Simulation summary

(0 1 0)-oriented orthorhombic TeO$_{2}$ surface in P2$_{1}$2$_{1}$2$_{1}$, 4.9 Å thick film
functional: HSE06@PBE
calculated lowest direct bandgap: 4.511 eV
lab value: bulk TeO2 (alpha-TeO2 (paratellurite), P41212): smallest direct gap = 3.79 eV (powder, diffuse reflectance spectroscopy)

PtCo, (11-20) slab, film thickness ~8 Å, {110}-oriented with respect to the parent cubic axes
functional: DFT-r2SCAN
electronic density of states near the Fermi level (within about 0.2 eV): 0.951 states/eV per atom
DOS spin polarization near E$_{F}$: -71.07 %
highest spin moment of any atom: 2.164 μ_B

monoclinic Sn$_{2}$Cu$_{3}$Ag$_{3}$ in Pm, $\mathrm{Au_{Ag}}$ (site 3 of 3), sublattice concentration 1/12
functional: PBE+D3
electronic density of states near the Fermi level (within about 0.4 eV): 0.242 states/eV per atom

B2 AlCo in Pm-3m, neutral $\mathrm{V_{Al}}$, calculated in a cell of 32 atoms
functional: PBE+U
electronic density of states near the Fermi level (within about 0.4 eV): 0.262 states/eV per atom

orthorhombic GaIn$_{2}$As$_{2}$Sb in Imm2
functional: DFT-r2SCAN
lattice constant a: 4.330 Å
b: 12.91 Å
c-axis lattice parameter: 6.129 Å
D$_{calc}$: 5.536 g/cm^3
mean nearest-neighbour (NN) spacing: 2.556 Å
minimum atomic pair distance r$_{min}$: 2.464 Å

hexagonal ZrPd$_{12}$Ge$_{2}$Si$_{3}$ in P-6
functional: DFT-PBE
electronic density of states near the Fermi level (within about 0.4 eV): 0.242 states/eV per atom

(0001)-oriented hexagonal Ga$_{2}$InAu$_{2}$ surface in P6$_{3}$/mmc, 6.4 Å thick film
functional: DFT (LDA)
remark: doubtful: it includes the strain energy of another functional's geometry
γ$_{surf}$: 0.96 J/m^2

Cu2GaAlO4 in C2/m, neutral H interstitial, under +2.4% of biaxial strain in the (10-10) plane, 32-atom cell
functional: r2SCAN+rVV10
remark: doubtful: the moment doesn't fit the electron count, so bands are partly filled on this k-mesh
total spin moment m$_{s}$ of the cell: 0.875 μ_B
highest spin moment of any atom: 0.195 μ_B